zincblende BN by r2SCAN => volume 6 Å^3/atom [experimental value: volume = 5.91 Å³/atom (diffraction)]
tetragonal IrO$_2$ (space group P4$_2$/mnm) by PBEsol => density of states within about 0.4 eV of the Fermi energy 0.463 states/eV per atom